Compound	Symmetry	Case	Theory	Result	experimental value
4H-SiC	P63mc	+1% biaxial strain in the (10-10) plane	HLE17	calculated bandgap 2.95 eV	unstrained SiC (4H polytype, P63mc): band gap 3.26 eV
L10 NiFe	P4/mmm	+1.2% shear strain between [001] and [100]	PBEsol+DMFT	calculated bandgap 0.00 eV	-
Ti4C2SiSn	P-6m2	-	DFT-r2SCAN	volume per atom 13.9 Å3/atom	-
ZnBeSeTe	Pmm2, orthorhombic	-	DFT-r2SCAN	average κL at 300 K 18.73 W/m·K; κl,avg (300 K, no isotope scattering) 20.26 W/m·K	-
Sn2GaMn6Si3	Cmmm, orthorhombic	-	MACE-MPA-0 (machine-learned potential)	volume per atom 13.9 Å3/atom	-
Si3Te4	R-3m	-	r²SCAN+rVV10	ΔHf 0.10 eV per atom	-
Pd2Cl5F3	Cm, monoclinic	-	DFT-HSE06	calculated bandgap 1.34 eV	-
Ga4BAs5	R3m	-	DFT-HSE06	volume per atom 21.1 Å3/atom	-
HgCu2SiSe2Te2	C2, monoclinic	-	DFT-r2SCAN	lowest ω_opt(Γ) (< 0 if imaginary) 34.54 1/cm	-
AlAu5	P4/mmm, tetragonal	-	MS1	volume per atom 16.6 Å3/atom	-
ordered Cd0.2Hg0.6Zn0.2S	R3m, rhombohedral	-	r²SCAN+D3(BJ)	calculated bandgap 0.36 eV	-
W4Nb	I4/mmm, tetragonal	-	PBEsol+DMFT	largest long-lived d-shell local moment in the paramagnetic state 0.000 μ_B; largest equal-time local magnetic moment of any d shell 1.703 μ_B; mass enhancement m*/m 1.017	-